According to PW91, CrB-type VB in Cmcm has a computed energy gap of 0.00 eV. Experimentally, VB (Cmcm) has a band gap of 0 eV (metallic, no gap).
At the r²SCAN level, ZrS2 in Pca2_1, orthorhombic shows a mean atomic volume of 20.2 Å3/atom.
At the LDA level, a C-for-P substitution (site 3 of 3) in Ga2PAs in C2, monoclinic (site fraction 1/9) shows a computed largest gap near EF of 0.687 eV and a computed occupied-unoccupied gap of 0.000 eV. In the lab, undoped Ga2PAs (alloy, F-43m) shows a band gap of 2.0 eV (300 K).
At the GGA-PBEsol level, the (11-20) face of Li2HCl in R-3m, rhombohedral (film thickness 11.6 Å) shows a distance between the top and bottom atomic planes of the slab of 10.64 Å and a shortest interatomic distance of 1.919 Å.
According to GGA-PBEsol, the (010) face of SnGeTe2 in Cm, monoclinic (film thickness 4.3 Å) has a specific surface energy of 0.27 J/m^2.
According to rSCAN, a Si-for-N substitution (next to 4 Ga) in AlGa2N2As in P3m1, trigonal (site fraction 1/8) has a density of states N(E) averaged over approximately EF ± 0.4 eV of 0.100 states/eV per atom.
According to PBE+D3(BJ), neutral interstitial Pt in PtSSe in P-3m1, trigonal (supercell size: 24 atoms, reference: pure elements) has a formation energy E_f of 2.11 eV.
At the PET-OMat-S (machine-learned potential) level, In2GaAl2P5 in Cm shows a formation energy from the elements of -0.42 eV/atom.
According to GGA-PBE, monoclinic HfO2 in P21/c has a mean atomic volume of 11.7 Å3/atom. As measured, it has a volume of 11.53 Å³/atom (diffraction).
At the GGA-PBE level, the (110) face of LaAg2Mg in Fm-3m, cubic (film thickness 10.1 Å) (remark: doubtful: it includes the strain energy of another functional's geometry) shows a specific surface energy of 0.71 J/m^2.
At the r²SCAN level, Fe2Th in Fd-3m, cubic shows a length of lattice vector a of 7.479 Å.
At the GGA-PBE level, L12 Pd3Fe in Pm-3m, cubic shows a density of states N(E) averaged over approximately EF ± 0.2 eV of 0.915 states/eV per atom, a ⟨vF⟩ of 2.941 10⁵ m/s, a spin polarization near the Fermi level of -50.33 % and a largest local magnetic moment (spin contribution) of 3.292 Bohr magnetons. Measurements on it find an ordered moment of 2.7 μB (Cu3Au type, for Fe).
At the PET-OMAD-S+D3(BJ) (machine-learned potential) level, Sr4Se3S in Pm-3m, cubic shows an incompressibility of 50 GPa.
According to r2SCAN+D3(BJ)-ATM, a neutral vacancy on the O sublattice (site 2 of 6) in BiMg2Sb3O12 in Cmm2, orthorhombic (supercell size: 36 atoms, reference: pure elements) has a formation energy E_f of 4.08 eV.
At the TASK level, SnHfZn2O6 in R3, rhombohedral shows a harmonic average of the effective mass of holes over crystal directions of 3.239 m₀.
At the Stillinger-Weber (force field) level, Zn4Cd8Se3S5Te4 in P1, triclinic shows an incompressibility of 60 GPa.